r2SCAN predicts that antimony on the selenium site in Mg3CdSe4 (P-43m) (1/16 substitution) has a computed maximum gap around the Fermi energy of 1.199 eV and a computed occupied-unoccupied gap of 0.418 eV. HSE06 predicts that chlorine on the oxygen site (site 3 of 3) in Y2V2O7 (C2/m) (1/21 substitution) has a computed maximum gap around the Fermi energy of 1.553 eV, a computed occupied-unoccupied gap of 1.160 eV, a total magnetization of the cell of 7 μ_B and a max. atomic spin moment ms of 1.402 μ_B. r2SCAN+rVV10 predicts that Ga8Te3Se5 (P3m1) has a computed maximum gap around the Fermi energy of 0.693 eV and a computed occupied-unoccupied gap of 0.693 eV. Experiment gives InP (P63mc) a band gap of 1.42 eV (nanostructure, 300 K, photoluminescence). RS-DDH gives wurtzite indium phosphide a computed maximum gap around the Fermi energy of 1.329 eV and a computed occupied-unoccupied gap of 1.329 eV. GW (G₀W₀@r2SCAN) predicts that InAl2Sb3 (Pm) has a computed maximum gap around the Fermi energy of 1.430 eV and a computed occupied-unoccupied gap of 1.430 eV. r2SCAN gives Y3In3Ga2N8 (Pm) a computed maximum gap around the Fermi energy of 1.070 eV and a computed occupied-unoccupied gap of 1.070 eV. HSE06 gives Pb substituting for Sn in Ag2FeSnSe4 (Pmn21) (1 in 4) a computed maximum gap around the Fermi energy of 0.862 eV, a computed occupied-unoccupied gap of 0.862 eV, a total magnetization of the cell of 0.000 μ_B and a max. atomic spin moment ms of 3.582 μ_B. HSE12 predicts that Mg5MnS6 (C2/m) has a computed maximum gap around the Fermi energy of 3.437 eV, a computed occupied-unoccupied gap of 3.437 eV and a max. atomic spin moment ms of 4.602 μ_B. PBEsol gives magnesium on the gallium site in gallium niobate (I-4) (1/4 substitution) a computed maximum gap around the Fermi energy of 5.020 eV and a computed occupied-unoccupied gap of 0.000 eV. Experiment gives Mg2GeO4 (spinel, Fd-3m) an optical gap of 5.1 eV (film, spectroscopic ellipsometry). HISS gives spinel magnesium orthogermanate a computed maximum gap around the Fermi energy of 6.613 eV and a computed occupied-unoccupied gap of 6.613 eV. DD-r2SCANH gives chlorine on the fluorine site in HfVF6 (Fm-3m) (16.7% Cl substitution) a computed maximum gap around the Fermi energy of 6.897 eV, a computed occupied-unoccupied gap of 6.897 eV, a total magnetization of the cell of 3 μ_B and a max. atomic spin moment ms of 2.487 μ_B. HSE06 gives a neutral antimony-on-phosphorus antisite (site 1 of 3) in In4P3Sb (P1) (cell size N_atoms = 32) a computed maximum gap around the Fermi energy of 0.628 eV and a computed occupied-unoccupied gap of 0.628 eV. r2SCAN predicts that ZnSi3O7 (Cc) has a computed maximum gap around the Fermi energy of 4.995 eV and a computed occupied-unoccupied gap of 4.995 eV. r2SCAN+D3(BJ) gives a neutral O vacancy in LiH3N3C3O3Cl (R3m) (28-atom cell) (remark: doubtful: it relaxed to a cell whose proportions differ from the given one's by over 8%) a computed maximum gap around the Fermi energy of 3.857 eV and a computed occupied-unoccupied gap of 3.857 eV. PBEsol+D3(BJ) gives a neutral oxygen vacancy (site 5 of 5) in H2CuSeO5 (P-1) (cell size N_atoms = 36) (remark: doubtful) a computed maximum gap around the Fermi energy of 1.540 eV and a computed occupied-unoccupied gap of 0.222 eV. HSE06 gives nitrogen on the oxygen site in Sn2OF5 (C2/m) (1/4 substitution) (remark: doubtful: the run may have ended in a false, metastable or unconverged electronic or spin state) a computed maximum gap around the Fermi energy of 2.186 eV, a computed occupied-unoccupied gap of 0.000 eV and a max. atomic spin moment ms of 0.179 μ_B.